- zinc-blende SiGe: PET-OMAD-S (machine-learned potential) V/N 21.2 Å^3/atom
- LaAgMgCa (space group F-43m): DFT (r2SCAN) V/N 28.6 Å^3/atom
- Y2AlN3 (space group Immm): optB86b-vdW V/N 12.7 Å^3/atom
- ZnTe (space group R-3m): r²SCAN+rVV10 V/N 28.0 Å^3/atom [measured: ZnTe (F-43m): volume = 28.22 Å³/atom (diffraction)]
- RuNb (space group P4/nmm): DFT (LDA) V/N 15.4 Å^3/atom [measured: RuNb (P4/mmm): volume = 15.88 Å³/atom (diffraction)]
- HfPt4Se9Te (space group P3m1), +1.6% biaxial strain in the (0001) plane: HSE06+D3(BJ) V/N 20.7 Å^3/atom
- Zr2HfS3Se3 (space group P3m1): r²SCAN+rVV10 V/N 24.1 Å^3/atom
- AlInTiY (space group P4mm): hybrid DFT (HSE06) (remark: not the ground state) V/N 21.5 Å^3/atom
- AlSr2BaO (space group P4/mmm): DFT (PBEsol) V/N 28.1 Å^3/atom
- Nb3Ta3As3SbP2 (space group C2): PET-OMat-S (machine-learned potential) V/N 17.8 Å^3/atom
- double perovskite NbScBa2O6 (space group Fm-3m): MACE-MPA-0+D3(BJ) (machine-learned potential) V/N 14.2 Å^3/atom
- AgPS (space group Pnma), at 3 GPa: DFT (PBEsol) V/N 19.2 Å^3/atom
- Cu2Al2S2TeSe (space group P1): DFT (r2SCAN) V/N 21.2 Å^3/atom
- SnCaS2 (space group P4/mmm), -1.5% biaxial strain in the (001) plane: DFT (r2SCAN) V/N 23.3 Å^3/atom
- Cu3MoTi4 (space group P4/mmm): BEEF-vdW V/N 15.2 Å^3/atom
- GaV4Ge (space group P4/mmm), -1% biaxial strain in the (001) plane: SevenNet-l3i5 (machine-learned potential) V/N 13.8 Å^3/atom